First-principles data

With r2SCAN, we obtain for hexagonal HfAgGe (space group P6̄m2, hexagonal) a mean atomic volume of 17.8 A^3/atom.
Calculations on monoclinic C₂HgN₂S₂ (space group C2/m, monoclinic) (at a pressure of 1.5 GPa) with optPBE-vdW yield a mean atomic volume of 19.0 A^3/atom. In the lab, C2HgN2S2 (C2/m) at ambient pressure shows a volume of 20.12 Å³/atom (diffraction).
Calculations on tetragonal ScPtNiZn (space group I4̄m2, tetragonal) with MACE-MPA-0 (machine-learned potential) yield a mean atomic volume of 15.1 A^3/atom.
Calculations on orthorhombic CdBe₄S₂Se₃ (space group Imm2, orthorhombic) (-3% uniaxial deformation along [010]) with SCAN+rVV10 yield a mean atomic volume of 17.5 A^3/atom.
With HSE06, we obtain for YRh3P (space group I4mm) a mean atomic volume of 16.2 A^3/atom.
With r2SCAN, we obtain for monoclinic LiO₈ (space group Cm, monoclinic) a mean atomic volume of 10.3 A^3/atom.
With PBEsol, we obtain for CaAuAs (space group P-6m2) (+1.5% uniaxial strain along [1-100]) a mean atomic volume of 22.3 A^3/atom.
Calculations on monoclinic Al₂Ga₂TiO₈ (space group C2/m, monoclinic) with SevenNet-0 (machine-learned potential) yield a mean atomic volume of 11.1 A^3/atom.
With HISS+SOC, we obtain for Ra2ZnSeO6 (space group Fm-3m) a mean atomic volume of 13.1 A^3/atom.
Calculations on hexagonal Mg₃Ru (space group P6₃/mmc, hexagonal) with r2SCAN yield a mean atomic volume of 17.4 A^3/atom.
With HSEsol, we obtain for HfZr2Co3Zn3In3 (space group Imm2) (+1% biaxial strain in the (001) plane) a mean atomic volume of 15.6 A^3/atom.
With r2SCAN, we obtain for tetragonal PtB (space group I4₁/amd, tetragonal) a mean atomic volume of 10.9 A^3/atom. Measurements on PtB (P63/mmc) find a volume of 9.91 Å³/atom (diffraction).
Calculations on chalcopyrite AgAlTe₂ (at a pressure of 4 GPa) with PET-MAD-S 1.6+D3(BJ) (machine-learned potential) yield a mean atomic volume of 28.1 A^3/atom. In experiments on AgAlTe2 (I-42d) at ambient pressure, the volume is 29.31 Å³/atom (diffraction).
With PBEsol, we obtain for BiGa2Al3As6 (space group P3m1) a mean atomic volume of 24.6 A^3/atom.
With r2SCAN, we obtain for orthorhombic Nb₂Co₃NiSi₄ (space group C222, orthorhombic) a mean atomic volume of 12.6 A^3/atom.
With r2SCAN, we obtain for rhombohedral B₅P₃AsSb (space group R3m, rhombohedral) a mean atomic volume of 13.3 A^3/atom.
With r2SCAN+D4, we obtain for monoclinic ordered Ga₀.₇₅Al₀.₂₅P₀.₂₅Sb₀.₇₅ (space group Cm, monoclinic) (+1% isotropic strain within the (010) plane) a mean atomic volume of 26.7 A^3/atom.
Calculations on hexagonal Ti₂CuAg₃ (space group P6̄m2, hexagonal) (-0.75% isotropic strain within the (112̄0) plane) with r2SCAN yield a mean atomic volume of 15.8 A^3/atom.
Calculations on cubic ordered Sr₀.₅Ca₀.₅Ag (space group Fm3̄m, cubic) with PBEsol yield a mean atomic volume of 26.3 A^3/atom.
Calculations on orthorhombic InB₃P₂Sb₂ (space group Cmm2, orthorhombic) with PBEsol yield a mean atomic volume of 18.3 A^3/atom.
With r2SCAN, we obtain for orthorhombic ordered Sn₀.₂₅Si₀.₂₅Ge₀.₅ (space group Pmn2₁, orthorhombic) a mean atomic volume of 24.8 A^3/atom.
Calculations on trigonal Tl₂S (space group P3̄m1, trigonal) with r2SCAN yield a mean atomic volume of 31.8 A^3/atom. Experiment gives it a volume of 28.71 Å³/atom (diffraction).
With r2SCAN+D3(BJ)-ATM, we obtain for trigonal RbHgInBr₆ (space group P312, trigonal) a mean atomic volume of 36.3 A^3/atom.
With r2SCAN, we obtain for orthorhombic AgC₂N₃ (space group Pnma, orthorhombic) (-3% uniaxial deformation along [001]) a mean atomic volume of 14.6 A^3/atom. In experiments on unstrained AgC2N3 (Pnma), the volume is 14.53 Å³/atom (diffraction).